Bi2IrLiO6 in R3 was studied in r2SCAN+rVV10, where its formation energy equals -1.31 eV/atom.
Within DFT-LDA, Pb2Zn3S2Se3 in R3m is found to have a formation energy of -0.45 eV/atom.
Within DFT (r2SCAN), CsPt2Se3 in R-3m is found to have a formation energy of -0.79 eV/atom.
Within MACE-MPA-0+D3(BJ) (machine-learned potential), Zn3BeTe4 in P-4m2 is found to have a formation energy of -0.35 eV/atom.
Within DFT (r2SCAN), Pr2Cu2GeSn in P-6m2 is found to have a formation energy of -0.69 eV/atom.
AgAu2TeSe3Cl in Cm was studied in DFT-LDA, where its formation energy equals 0.05 eV/atom.
Within DFT-LDA, ZrYB4 in P6/mmm is found to have a formation energy of -0.88 eV/atom.
In experiments on TiAg (P4/nmm), the formation enthalpy is -3.199 kJ/mol (powder, direct synthesis calorimetry). Within revTPSS, B11 TiAg in P4/nmm (remark: doubtful: it includes the strain energy of another functional's geometry) is found to have a formation energy of -0.07 eV/atom.
PbCdS2 in Amm2 was studied in rVV10, where its formation energy equals -0.52 eV/atom.
Within DFT-LDA, AlGaO3 in R3c is found to have a formation energy of -2.84 eV/atom.
ZnPd2Ca2 in Immm was studied in PET-OMAD-S (machine-learned potential), where its formation energy equals -0.67 eV/atom.
Within hybrid DFT (HSE06), SnPb3Se4 in R-3m is found to have a formation energy of -0.55 eV/atom.
PtNbS2Se2 in P-3m1 was studied in optB88-vdW, where its formation energy equals -0.75 eV/atom.
Within revTPSS, Pd3LaSi in P4mm (remark: doubtful: it includes the strain energy of another functional's geometry) is found to have a formation energy of -0.85 eV/atom.
Within PET-OMat-S (machine-learned potential), ordered Zr2.5Ti0.5Sn in I4/mmm is found to have a formation energy of -0.34 eV/atom.
AlCaLa2 in P4/mmm was studied in hybrid DFT (HSE06) (remark: doubtful: it includes the strain energy of another functional's geometry), where its formation energy equals -0.19 eV/atom.
Ge6SiO8 in F-43m was studied in WC, where its formation energy equals -1.50 eV/atom.
As measured, Bi2S3 (Pnma) has a formation enthalpy of -143.1 kJ/mol, or -0.2966 eV/atom (orthorhombic, 298 K). bismuthinite (Bi2S3) in Pnma was studied in r2SCAN+D4 (remark: doubtful: it includes the strain energy of another functional's geometry), where its formation energy equals -0.51 eV/atom.
Within DFT (r2SCAN), TaMo2 in Cmcm is found to have a formation energy of -0.13 eV/atom.
MgNaAsO4 in I-4 was studied in DFT (PBEsol), where its formation energy equals -1.94 eV/atom.
Within r2SCAN+D3(BJ), HfBaAs2O8 in C2/m (remark: doubtful: it includes the strain energy of another functional's geometry) is found to have a formation energy of -2.44 eV/atom.
Within hybrid DFT (HSE06), PTeSe in C2/m (remark: doubtful: it includes the strain energy of another functional's geometry) is found to have a formation energy of 0.14 eV/atom.
Zn3Cd3S2Te4 in Cm was studied in r2SCAN+D3(BJ)-ATM, where its formation energy equals -0.60 eV/atom.
Li3SO4F in P-43m was studied in SevenNet-l3i5 (machine-learned potential), where its formation energy equals -2.05 eV/atom.